First-principles data

rev-vdW-DF2 predicts that a (010)-oriented surface of monoclinic Al6MoTi in C2/m (7.6 Å thick layer) has a WF of 4.67 eV.

PBE predicts that a (010)-oriented surface of monoclinic AsNb3P3Ta in Cm (5.0 Å thick layer) has a WF of 4.56 eV.

PBE predicts that a (100)-oriented surface of orthorhombic GeNiPtSi in Pmn21 (5.3 Å thick layer) has a WF of 4.53 eV.

PBE gives a (10-10)-oriented surface of rhombohedral ordered Hf0.5Zr0.5N in R-3m (5.5 Å thick layer) a WF of 3.41 eV.

PBE predicts that a thin (001)-oriented layer of InN3Sc2 (~10 Å slab cut parallel to {110} of the cubic parent structure, with Ga occupying the outermost Sc sites) has a WF of 5.03 eV.

PBE gives a (100)-oriented surface of orthorhombic AlBiNi2 in Pmn21 (7.9 Å thick layer) a WF of 4.25 eV.

PBE gives substitutional As on the S site (site 3 of 3) in a sheet of ordered Hf0.8Zr0.2S2 (10% As doping) (remark: doubtful) a WF of 6.16 eV.

PBE predicts that the (001) surface of rock-salt LaSe in Fm-3m (12.2 Å film) has a WF of 2.46 eV.

PBEsol predicts that a (100)-oriented surface of tetragonal NdRh2Si2 in I4/mmm (8.0 Å thick layer) has a WF of 4.14 eV.

r²SCAN predicts that a (11-20)-oriented surface of CdI2-type nickel ditelluride (3.9 Å thick layer) has a WF of 4.46 eV. In the lab, NiTe2 (P-3m1) shows a work function of 4.5 eV (single crystal, (0001) face, 300 K, low-energy cutoff in two-photon photoemission).

PBEsol gives a (11-20)-oriented surface of rhombohedral AlN2Nb in R-3m (8.7 Å thick layer) a WF of 3.64 eV.

PBE predicts that a (010)-oriented surface of orthorhombic ordered Mg0.5Zn0.5O in Cmmm (7.7 Å thick layer) has a WF of 5.16 eV.